Computed values

fluorite cadmium fluoride by RPBE -> static ε$_r$ 11 [measured: static permittivity 8.3 (fluorite)]
Co$_2$TiZrSb$_2$ [P$\bar{4}$m2] by DFT-r2SCAN (remark: doubtful) -> relative permittivity ε$_r$ (electronic contribution, averaged over directions) 17.92, isotropically averaged refractive index n(λ → ∞) 4.234
VSi$_5$C$_6$ [P$\bar{4}$m2], at 7.5 GPa by DFT-PBEsol -> unit-cell parameter a 3.057 Å, lattice constant c 13.05 Å, ρ 3.586 g/cm3, mean distance to the closest neighbouring atom 1.869 Å, shortest bond length from V to its first coordination sphere 1.912 Å, maximum first-shell bond length around vanadium 1.912 Å
Co$_{20}$Nb$_3$C$_6$ [Fm$\bar{3}$m] by DFT-PBE -> maximum local spin moment 1.000 μ_B
Pb2HfZrO6 [P4mm], +2% biaxial strain in the (100) plane by HSE06@PBE -> calculated direct gap E$_g$,dir 3.798 eV
2H-copper indium oxide by DFT-PBEsol (remark: doubtful) -> directional harmonic mean hole mass ⟨1/m$_h$*⟩⁻¹ 2.700 m0
AlI [C2/m] by r²SCAN+rVV10 -> electronic DOS in a window of about ±0.4 eV centered on the Fermi energy 0.262 states/eV per atom
SnSc$_2$CdO$_6$ [P$\bar{6}$m2] by DFT-r2SCAN -> atomic volume 13 Å^3/atom
fluorite-type Ga$_2$Pt [Fm$\bar{3}$m] by DFT-r2SCAN (remark: without LO-TO splitting) -> ω$_{max}$(Γ) 166 1/cm
Ga5AlN6 [R3] by MACE-MPA-0 (machine-learned potential) -> compression modulus 159 GPa
Mg4SSeTe2 [#25] by DFT-PBEsol -> atomic volume 29 Å^3/atom
Cr$_2$AgNaF$_8$ [Immm] by PET-OMat-S (machine-learned potential) -> atomic volume 14 Å^3/atom
NbHfGe$_2$Si$_2$ [C2], +0.5% uniaxial strain along [010] by DFT-PBE -> atomic volume 16 Å^3/atom
ferroelectric LiTaO3 [R3c] by SevenNet-l3i5+D3(BJ) (machine-learned potential) -> relative total energy (Cmcm phase taken as zero) -201.8 meV per atom
ReTaB [Fmmm] by DFT-PBE -> heat of formation -0.4 eV/atom
NiWGe [P4/nmm] by TPSS -> electronic DOS in a window of about ±0.2 eV centered on the Fermi energy 0.367 states/eV per atom
gold [I4/mmm] by PET-OMat-S (machine-learned potential) (remark: doubtful: it relaxed to a cell whose proportions differ from the given one's by over 8%) -> compression modulus 138 GPa [measured: Au (fcc, Fm-3m): bulk modulus 166 GPa]
Pt3Pd5 [Cmm2] by MACE-MPA-0 (machine-learned potential) (remark: without LO-TO splitting) -> ω$_{max}$(Γ) 209 1/cm
rock salt lanthanum monoselenide [Fm$\bar{3}$m] by DFT-r2SCAN -> atomic volume 28 Å^3/atom [measured: volume 27.60 Å³/atom (diffraction)]
RuNiCl$_6$ [C2] by PBE+D3(BJ) -> atomic volume 22 Å^3/atom
Ti$_2$LiNaO$_4$ [C2/m] by DFT (LDA) -> electronic DOS in a window of about ±0.2 eV centered on the Fermi energy 0.440 states/eV per atom
ZnNi$_3$Gd$_3$ [Cmcm] by PBE+U -> magnetic moment 3.1 μ_B/atom
vacancy-ordered double perovskite Cs2SnCl6 [Fm-3m], -1% biaxial strain in the (110) plane by DFT-PBE -> ρ 3.224 g/cm3, mean distance to the closest neighbouring atom 2.765 Å, shortest bond length from Cs to its first coordination sphere 3.772 Å, maximum first-shell bond length around cesium 3.837 Å, perpendicular strain ε$_⊥$ along the (110) normal 0.771 %
TaZr$_4$C$_5$ [I4/mmm] by WC -> electronic DOS in a window of about ±0.2 eV centered on the Fermi energy 0.203 states/eV per atom
AlGa$_2$ScO$_6$ [R3], +1.2% uniaxial strain along [0001] by DFT-PBEsol -> directional harmonic mean hole mass ⟨1/m$_h$*⟩⁻¹ 2.144 m0, elastic strain energy 1.065 meV per atom, uniaxial normal stress (compression negative) 3.129 GPa
NbTaC$_2$ [P$\bar{6}$m2], +1.6% biaxial strain in the (0001) plane by PET-OMat-S (machine-learned potential) (remark: without LO-TO splitting) -> ω$_{max}$(Γ) 656 1/cm
Sc$_2$Se$_2$Te, 2D sheet, +1.2% biaxial strain in its plane by DFT-PBEsol (remark: without LO-TO splitting) -> ω$_{max}$(Γ) 268 1/cm
Al$_4$NiPt$_3$ [R3], +2.4% biaxial strain in the (0001) plane by EAM (force field) -> atomic volume 15 Å^3/atom
In6GaAlN8 [Pm] by GFN1-xTB (tight binding) -> atomic volume 16 Å^3/atom
LiRh$_2$La$_2$ [P4/mbm] by PET-OMAD-S (machine-learned potential) -> atomic volume 22 Å^3/atom
MnMgOSe [Pm], +1% biaxial strain in the (010) plane by DFT-PBEsol -> calculated VBM–CBM gap 0.0 eV
V$_2$CN [P4/mmm] by DFT-PBE -> heat of formation -0.8 eV/atom